At the r2SCAN+U+rVV10 level, K2Mo2O5(C2O4)2·2H2O [P21/c] shows a C 2p electron count per atom (filled states) of 1.9, a C 2p-band center vs. VBM (occupied states) of -6.14 eV, an O 2p electron count per atom (filled states) of 4.7 and an O 2p-band center vs. VBM (occupied states) of -2.92 eV.
According to r2SCAN+rVV10, SnSbSe3 [R3m] has a ρλ along the worst axis of 23.8 ×10⁻¹⁶ Ω m².
According to DFT-r2SCAN, AgSnGeO5 [C2/c] has a pressure derivative of the band gap of 7.2 meV/GPa, a calculated dE_g/d ln V of -0.84 eV, a calculated slope of the minimum direct gap vs. ln(V/V_0) of -0.30 eV, a d ln M/d ln V of 0.03 and a bulk modulus of 117 GPa.
At the DFT-r2SCAN level, Sr2RhN2 [I4/mmm] shows an imaginary part of the interband dielectric function at 3 eV of 9.8 and an imaginary part of the interband dielectric function at 5 eV of 4.2.
According to DFT-r2SCAN, Th2NiB10 [Pbam] has an electric field gradient (EFG) V_zz at thorium nuclei of 5.74 ×10²¹ V/m², a η_Q(Th) of 0.74, a magnitude of the Th quadrupole coupling constant of 432 MHz, a highest ν_NQR(Th) of 119 MHz, an electric field gradient (EFG) V_zz at nickel nuclei of 2.43 ×10²¹ V/m² and a η_Q(Ni) of 0.44.
At the DFT-r2SCAN level, BiSc8S4 [I4/m] shows a G-modulus of 31.3 GPa, a Young's modulus (Y) of 83.3 GPa, a ν of 0.33, a theoretical density of 4.27 g/cc, a bulk modulus of 81.0 GPa and a Ranganathan–Ostoja-Starzewski anisotropy index of 1.7.
Experimentally, C10H14 (P21/c) has a volume of 9.45 Å³/atom (178 K, diffraction). According to r2SCAN+rVV10, C10H14 [P21/c] has a cell volume per atom of 8.3 Å³/atom.
According to r2SCAN+U+rVV10, Cd3MnBr8 [R-3m] has a m_n* parallel to the (001) plane of 0.30 mₑ and an electron m* (∥ c) of 0.35 mₑ.
At the DFT-r2SCAN level, Ca8Ir2Ga [C2/m] shows an imaginary part of the interband dielectric function at 0.5 eV of 59, an imaginary part of the interband dielectric function at 0.75 eV of 28, an imaginary part of the interband dielectric function at 1 eV of 19, an imaginary part of the interband dielectric function at 1.25 eV of 21, an imaginary part of the interband dielectric function at 1.5 eV of 21 and an imaginary part of the interband dielectric function at 2 eV of 13.
At the DFT-HSE06 level, KScSiS4 [P21] shows a calculated E_gap of 3.38 eV.
At the DFT-r2SCAN level, Sc6MgZn5 [Immm] shows an unscreened intraband plasma energy of 3.47 eV, a smallest principal value of unscreened ħω_p of 3.30 eV, an energy of the lowest-lying plasmon of 13.09 eV, a solar absorptivity of the opaque material of 47 %, a visible light transmittance of a 10 nm film of 28 % and a hyperbolic bandwidth of 0.00 eV.
According to r2SCAN+rVV10, K3Pm2DyS6 [C2/m] (remark: 4f levels left out) has an E above hull of 2 meV/atom and a theoretical density of 3.98 g/cc.
According to r2SCAN+rVV10, Tl3GaBr6 [Cmc21] has a first-neighbor distance r(Ga–Br) of 2.32 Å and a first-neighbor distance r(Tl–Br) of 3.00 Å.
According to r2SCAN+rVV10, ZnC4N2S4O8F12 [P21/c] has a ⟨q_Bader⟩(Zn) of 1.50 e, a ⟨q_Bader⟩(C) of 1.93 e, a ⟨q_Bader⟩(N) of -1.80 e, a ⟨q_Bader⟩(S) of 3.28 e, a ⟨q_Bader⟩(O) of -1.36 e and a ⟨q_Bader⟩(F) of -0.66 e.
According to DFT-r2SCAN, MgIn3Sn2 [Cmmm] has an In 5s electron count per atom (filled states) of 1.4, a barycentre of the filled part of the In 5s band referenced to the Fermi energy of -4.74 eV, an In 5p electron count per atom (filled states) of 2.0, a barycentre of the filled part of the In 5p band referenced to the Fermi energy of -3.70 eV, a Sn 5s electron count per atom (filled states) of 1.6 and a barycentre of the filled part of the Sn 5s band referenced to the Fermi energy of -6.59 eV.
According to r2SCAN+rVV10, C22H24CoN4O8 [P-1] has a splitting between the top valence band and the next same-spin band of 0.01 eV and a magnitude of the VBM offset between spin channels of 0.47 eV.
At the DFT-r2SCAN level, Sr2Zn3In4Ga [P-4m2] shows an avg. Bader vol. (Sr) of 20.7 Å3, an avg. Bader vol. (Zn) of 21.6 Å3, an avg. Bader vol. (In) of 27.7 Å3 and an avg. Bader vol. (Ga) of 23.2 Å3.
According to DFT-r2SCAN, Ru2Ir3Zn [P4/mmm] has a calculated electronic band gap E_g with SOC included of 0.00 eV.
According to DFT-r2SCAN, RbZn4As3 [R-3m] has an E above hull of 20 meV/atom, an energy of cohesion of 2.28 eV atom⁻¹ and a theoretical density of 5.26 g/cc.
According to DFT-r2SCAN, La2MgIr4Si3 [P-4m2] has a first-neighbor distance r(Ir–Si) of 2.43 Å, a first-neighbor distance r(Mg–Ir) of 2.57 Å and a first-neighbor distance r(La–Ir) of 3.15 Å.
At the r2SCAN+rVV10 level, BaPdAs [P63/mmc] shows a Ba 5p electron count per atom (filled states) of 6.0, a barycentre of the filled part of the Ba 5p band referenced to the Fermi energy of -13.06 eV, a Pd 4d electron count per atom (filled states) of 9.4, a barycentre of the filled part of the Pd 4d band referenced to the Fermi energy of -2.67 eV, an As 4s electron count per atom (filled states) of 1.7 and a barycentre of the filled part of the As 4s band referenced to the Fermi energy of -10.36 eV.
According to r2SCAN shifted to the HSE06 gap, Gd3Bi5O12 [I-43m] has a long-wavelength refractive index of 2.19, an ε_∞ of 4.78, a refractive index n (λ = 589 nm) of 2.27, a V-number of 18, a direct optical absorption onset E_onset at 1 μm⁻¹ of 3.87 eV and a calculated excess of the optical onset over the energy gap of 0.01 eV.
According to r2SCAN+rVV10, C12H17NO4 [P-1] has an avg. Bader vol. (C) of 9.3 Å3, an avg. Bader vol. (H) of 5.6 Å3, an avg. Bader vol. (O) of 15.6 Å3 and an avg. Bader vol. (N) of 11.8 Å3.
According to DFT-r2SCAN, HfRhPd2 [P4/mmm] has a ρλ along the worst axis of 14.1 ×10⁻¹⁶ Ω m².
According to DFT-HSE06, SrLuGe4N7 [P63mc] has a calculated minimum direct band gap of 2.95 eV and a calculated electronic band gap E_g with SOC included of 2.95 eV.
According to DFT-HSE06, Cs2TaNiSe4 [C2/c] has a calculated E_gap of 2.44 eV.
At the DFT-r2SCAN level, LaMg3Ni [P21/m] shows a plasma frequency ω_p of 3.10 eV, an rms Fermi velocity ⟨v_F²⟩^(1/2) of 4.06 ×10⁵ m/s, a product of resistivity and mean free path of 22.2 ×10⁻¹⁶ Ω m², a lowest plasma frequency ω_p of 2.62 eV, a maximum Drude plasma frequency of 3.43 eV and a ρ × λ (best axis) of 18.6 ×10⁻¹⁶ Ω m².
According to r2SCAN+rVV10, C6H7BrN2O3Pb [P21/c] has a ⟨q_Bader⟩(Pb) of 1.41 e, a ⟨q_Bader⟩(C) of 0.66 e, a ⟨q_Bader⟩(O) of -1.26 e, a ⟨q_Bader⟩(N) of -1.31 e, a ⟨q_Bader⟩(H) of 0.24 e and a ⟨q_Bader⟩(Br) of -0.67 e.
According to r2SCAN+U, Fe6O7F5 [C2] has an avg. Bader vol. (Fe) of 7.6 Å3, an avg. Bader vol. (O) of 12.8 Å3 and an avg. Bader vol. (F) of 12.2 Å3.
At the r2SCAN + SOC level, Rb2CuF6 [I4/mmm] shows a MCA constant of -0.22 MJ/m³ and a magnetic anisotropy ΔE of -0.21 meV per magnetic atom.
At the DFT-r2SCAN level, Zr3TcHg2 [P4/mmm] shows a density of states at the Fermi level with spin-orbit coupling of 0.70 per eV per atom.
According to DFT-r2SCAN, LaAg2InF8 [P2/m] has an E above hull of 71 meV/atom, an energy of cohesion of 4.36 eV atom⁻¹ and a theoretical density of 5.87 g/cc.